Simulation summary

crystal & symmetry & system & observed & method & theoretical smallest direct gap [eV] \\
\hline
monoclinic ordered InTe$_{0.5}$Se$_{0.5}$ & Cm, No. 8 & +3.38% shear strain between [001] and [010] & - & rSCAN & 0.662 \\
tetragonal Si$_2$CGe & I$\bar{4}$2d, No. 122 & +1.5% biaxial strain in the (100) plane & - & PBE0@PBE & 1.677 \\
trigonal ZnAl$_2$SnO$_6$ & P$\bar{3}$m1, No. 164 & -1% biaxial strain in the (0001) plane & - & B3LYP & 0.651 \\
monoclinic HfS$_3$ & P2$_1$/m, No. 11 & - & HfS3 (monoclinic ZrSe3-type, P21/m): smallest direct gap 2.3 eV (nanostructure, UV-vis-NIR absorption) & DFT (PBE) & 1.144 \\
GeSi3O8 & P321 & +2% biaxial strain in the (0001) plane, other dimensions held & - & HSE06@PBE & 6.415 \\
trigonal ordered Sn$_{0.125}$Si$_{0.875}$C & P3m1, No. 156 & +3% shear strain between [0001] and [1-100] & - & HSE06@PBE & 3.433 \\
Na2LiF3 & P-3m1 & -2% biaxial strain in the (0001) plane & - & PBEsol+D3(BJ) & 6.989 \\
In2Au2O3S3 & C2 & +1% biaxial strain in the (100) plane & - & HSE06@PBE & 1.507 \\